Q: What does r2SCAN give for RbKBr₂ (space group P4/mmm)?
A: The bulk modulus is 18 GPa.

Q: What does PBE give for V₂CrFe(110) surface (space group P4/mmm) (6.0 Å thick) (remark: doubtful)?
A: The theoretical band gap is 0.00 eV.

Q: What does vdW-DF give for Ru₂P(111) surface (space group Fm-3m) (9.5 Å thick)?
A: The work function is 4.43 eV.

Experiment gives CsNiF3 (P63/mmc) an ordered moment of 2.26 μB (for Ni, neutron diffraction).
Task: estimate the PBEsol result for 2H-CsNiF₃.
Answer: largest spin moment on one atom 1.617 μB

Task: estimate the r2SCAN result for Ti substituting for Y in YScF6 (space group Fm-3m) (1 in 4).
Answer: lattice constant a 8.109 Å, mean distance from the doped site to its 6 nearest neighbours 1.996 Å and change in volume per atom -9.764 %

Q: What does PET-OMat-S (machine-learned potential) give for Fe₂CoNi(110) surface (space group P4/mmm) (4.0 Å thick)?
A: The surface energy is 1.97 J/m2.

Task: estimate the HSE06@PBE result for the (100) surface of Li3AgCl3Br (space group I4mm) (5.2 Å film).
Answer: theoretical smallest direct gap 5.137 eV

Q: What does PW91 give for SrNiO₂(001) surface (space group Cmcm) (7.4 Å thick)?
A: The magnetic moment is 0.25 μB/atom.